As measured, BaPt2S3 (P41212) has a volume of 23.55 Å³/atom (diffraction). We ran DFT-PBE on BaPt2S3 [P41212] and found that its average volume per atom is 24.5 Å³ per atom. When monoclinic ordered Ga$_{0.75}$Al$_{0.25}$N [Pm] (-1.2% uniaxial strain along [010]) is calculated with DFT-PBEsol, the unit cell dimension a is 5.151 Å, the b-axis length is 3.126 Å, the unit cell dimension c is 5.498 Å, the crystallographic density D$_x$ is 5.480 g/cc, the average distance from each atom to its closest neighbor is 1.914 Å and the distance from nitrogen to the closest atom in its first coordination shell is 1.893 Å. We ran DFT-PBEsol on trigonal ordered Mg$_{0.5}$Zn$_{0.5}$O [P3m1] (-2% uniaxial strain along [0001]) and found that its strain-induced change in total energy is 1.672 meV atom⁻¹ and its stress along the uniaxial loading direction (positive for tension) is -1.861 GPa. We ran DFT-PBE on trigonal MnFe$_2$ [P$\bar{3}$m1] (-0.75% biaxial strain in the (10-10) plane) and found that its average volume per atom is 11.2 Å³ per atom. When trigonal TiSnS$_4$ [P$\bar{3}$m1] is calculated with vdW-DF-cx, the computed band gap is 0.22 eV. When monoclinic ordered W$_{0.5}$Mo$_{0.5}$Si$_2$ [C2/m] is calculated with SCAN (remark: doubtful: the average over energy may be far from the value at the Fermi level itself, and can even change the other way), the DOS within ~0.2 eV of E$_F$ is 0.069 states/eV per atom. We ran MACE-MPA-0+D3(BJ) (machine-learned potential) on orthorhombic tantalum iridium tetratelluride (TaIrTe$_4$) [Pmn2$_1$] (+2% biaxial strain in the (001) plane, other dimensions held) and found that its strain-induced change in total energy is 10.28 meV atom⁻¹ and its mean in-plane normal stress in the tension-positive convention is 3.062 GPa. When tetragonal CdZnHg$_2$Te$_4$ [P$\bar{4}$2m] (+1% uniaxial strain along [001]) is calculated with DFT (LDA), the average volume per atom is 31.8 Å³ per atom. When antiperovskite Co$_3$ZnC is calculated with SevenNet-0 (machine-learned potential), the bulk modulus B is 206 GPa. We ran PET-MAD-S 1.6+D3(BJ) (machine-learned potential) on monoclinic K$_2$TaNbO$_6$ [Pm] (-4.5% biaxial strain in the (001) plane, other dimensions held) and found that its strain-induced change in total energy is 72.46 meV atom⁻¹ and its mean in-plane normal stress in the tension-positive convention is -23.75 GPa. We ran PET-OMat-S (machine-learned potential) on cubic NiPtCu$_6$ [Fm$\bar{3}$m] and found that its formation enthalpy is -0.06 eV atom⁻¹. When tetragonal V$_2$O$_2$Te [I4$_1$md] is calculated with SCAN, the magnetic moment is 0.66 μB per atom.